Simulation summary

## tetragonal ordered In0.5Ga0.5P0.5Sb0.5 in P4mm, #99
PBEsol results
volume: 24 Å³/atom

## CsCl-type RbI
LDA results
volume: 38 Å³/atom
lab value: RbI (Fm-3m): volume = 49.47 Å³/atom (diffraction)

## tetragonal SrNi2Ge2 in I4/mmm, #139
SevenNet-l3i5 (machine-learned potential) results
volume: 18 Å³/atom

## tetragonal ordered Sc0.5Al0.5N in P-4m2, #115, -0.75% biaxial strain in the (100) plane
PET-OMat-S (machine-learned potential) results
volume: 12 Å³/atom

## 4H-Ag, -1.5% biaxial strain in the (0001) plane
EAM (force field) results
volume: 17 Å³/atom
lab value: unstrained Ag (P63/mmc): volume = 18.04 Å³/atom (diffraction)

## D022 VAl3 in I4/mmm, +3% biaxial strain in the (001) plane
PW91 results
volume: 16 Å³/atom

## tetragonal B4PAsSb2 in I-42m, #121
PET-OMat-S+D3(BJ) (machine-learned potential) results
volume: 15 Å³/atom

## alpha-Hf, at 1 GPa
PBEsol results
volume: 21 Å³/atom
lab value: Hf (P63/mmc) at ambient pressure: volume = 22.35 Å³/atom (diffraction)

## In in Cmce
optB88-vdW results
volume: 30 Å³/atom
lab value: In (I4/mmm): volume = 25.49 Å³/atom (diffraction)

## monoclinic ordered Cd0.5Hg0.5S in Cm, #8
PET-OMAD-S (machine-learned potential) results
volume: 25 Å³/atom

## rhombohedral MgInAlO4 in R3m, #160
PBE+D4+U results
volume: 11 Å³/atom

## sphalerite-type CdSe
Stillinger-Weber (force field) results
volume: 28 Å³/atom
lab value: CdSe (P63mc): volume = 28.05 Å³/atom (diffraction)

## L10 CuPd
PBE results
volume: 14 Å³/atom
lab value: CuPd (Pm-3m): volume = 13.34 Å³/atom (diffraction)

## beta-NiAl
MEAM (force field) results
volume: 12 Å³/atom
lab value: volume = 11.96 Å³/atom (diffraction)

## Re3Ga in Pm-3n
PET-OMAD-S (machine-learned potential) results
volume: 14 Å³/atom

## Ti in P6/mmm, at 3 GPa
LDA results
volume: 15 Å³/atom
lab value: Ti (P63/mmc) at ambient pressure: volume = 17.66 Å³/atom (diffraction)